Calculated properties

## CoPdSi<sub>4</sub> [P4/mmm, no. 123]
DFT (r2SCAN) results
remark: without LO-TO splitting
highest Γ-point phonon frequency: 394 cm-1

## Ga<sub>2</sub>Ni<sub>2</sub>O<sub>7</sub>Sr [C2/c, no. 15]
PBE+U results
maximum local spin moment: 2.060 μ_B

## Si<sub>4</sub>TaTi<sub>2</sub>V [Pmm2, no. 25], at 8 GPa
DFT-PBEsol results
lattice parameter a: 3.431 Å
length of lattice vector b: 7.457 Å
c lattice constant: 4.244 Å
calculated density: 6.728 g/cm^3
avg. NN distance r<sub>NN</sub>: 2.524 Å
min. Si–1NN distance: 2.511 Å

## Fe<sub>2</sub>MnNi<sub>6</sub>Pd<sub>3</sub> [Pmm2, no. 25], (001) in-plane biaxial strain of +0.8%
DFT-PBEsol results
near-Fermi-level density of states (DOS, window half-width ≈ 0.4 eV): 0.809 states/eV per atom
spin polarization near the Fermi level: -41.69 %
maximum local spin moment: 3.439 μ_B
strain energy: 1.220 meV atom⁻¹
average of the two in-plane principal stresses (tension taken as positive): 2.026 GPa

## As<sub>2</sub>Ge<sub>3</sub>P<sub>4</sub>Si<sub>3</sub>, isolated sheet, ε<sub>biax</sub> = +4% in plane
r²SCAN+D3(BJ) results
remark: doubtful
VBM depth below vacuum: 5.80 eV

## titanium orthosilicate (TiSiO<sub>4</sub>) [Cmmm, no. 65]
WC results
m<sub>h</sub>* (harmonic average over directions): 1.841 m_e

## titanium monosilicide (TiSi) [Cmmm, no. 65], (001) in-plane biaxial strain of -3%
DFT-PBEsol results
lattice parameter a: 3.513 Å
length of lattice vector b: 3.989 Å
c lattice constant: 3.888 Å
calculated density: 4.630 g/cm^3
avg. NN distance r<sub>NN</sub>: 2.620 Å
min. Ti–1NN distance: 2.620 Å
measured: unstrained TiSi (orthorhombic, Pnma): density 4.34 g/cm³ (printed as specific gravity)

## thallium tetrafluoroaluminate (TlAlF<sub>4</sub>) [P4/mmm, no. 123]
DFT (LDA) results
mean atomic volume: 13.3 Å³ per atom
measured: volume 13.87 Å³/atom (diffraction)